DFT results

RbIBr (space group No. 8) by PBEsol (remark: doubtful) -> directional harmonic mean hole mass ⟨1/m$_{h}$*⟩⁻¹ 0.293 m₀
Li$_{5}$HCl$_{4}$ (space group No. 139) by PBEsol -> m$_{e}$* 0.94 m₀
W2N3Br3 (space group Pm) by r2SCAN+rVV10 -> D$_{calc}$ 7.139 g cm⁻³, mean nearest-neighbour distance 2.207 Å, cell parameter a 4.976 Å, lattice constant b 3.137 Å, unit cell dimension c 9.707 Å, β (conventional cell) 94.43 degrees
C38H40Cl6N6O2S2 (space group P-1) by rVV10 -> cell parameter a 8.145 Å, lattice constant b 9.841 Å, unit cell dimension c 13.98 Å, D$_{calc}$ 1.485 g cm⁻³, mean nearest-neighbour distance 1.205 Å, min. N–1NN distance 1.167 Å; vs lab value: a = 8.365, b = 10.028, c = 14.09 Å (single crystal, 173 K, single-crystal X-ray diffraction, on the paper's own axes)
CoNi$_{4}$Cu$_{3}$ (space group No. 65), on the lattice of CoNi4Ag3 by HISS -> calculated energy gap 0.0 eV
Mg2MnIBr5 (space group Cm), spins alternating (010) planes by HSE06 -> highest spin moment of any atom 4.554 μB
Pd$_{4}$Ag$_{5}$ (space group No. 12) by r²SCAN -> mean atomic volume 16 Å³/atom
MnPd$_{2}$ (space group No. 62) by r²SCAN -> density of electronic states g(E) within roughly 0.4 eV on either side of the Fermi level 0.365 states/eV per atom, highest spin moment of any atom 4.180 μB; vs lab value: ordered moment 4 μB (orthorhombic, powder, for Mn, sample with 32 at% Mn, neutron diffraction)
Ag2CuAu2 (space group I4mm) by HSE06 -> calculated energy gap 0.0 eV
trigonal Nb₂SSeTe₂ (space group P3m1, No. 156), 31% unlike-species pairs, P3m1 ordering by LDA -> density of electronic states g(E) within roughly 0.4 eV on either side of the Fermi level 0.762 states/eV per atom
Ni$_{7}$Zn$_{3}$ (space group No. 12) by BEEF-vdW -> ΔH$_{f}$ -0.1 eV/atom
YCrCo$_{6}$ (space group No. 123) by N12 (remark: doubtful) -> density of electronic states g(E) within roughly 0.2 eV on either side of the Fermi level 1.245 states/eV per atom, spin polarization around the Fermi energy -50.48 %, highest spin moment of any atom 1.181 μB
TiV$_{3}$C$_{3}$ (space group No. 160), -1.5% biaxial strain in the (0001) plane by GAM -> density of electronic states g(E) within roughly 0.2 eV on either side of the Fermi level 0.639 states/eV per atom, elastic strain energy 5.604 meV/atom, average in-plane stress (tensile positive) -5.987 GPa
HfWSi (space group No. 189) by LDA -> calculated energy gap 0.0 eV
SrHOF (space group No. 186), +3% shear strain between [1-100] and [11-20] by r²SCAN (remark: doubtful) -> directional harmonic mean hole mass ⟨1/m$_{h}$*⟩⁻¹ 5.272 m₀
C4H15B11Br6Si (space group P-1) by HSE06+D3 -> calculated minimum direct energy gap 4.958 eV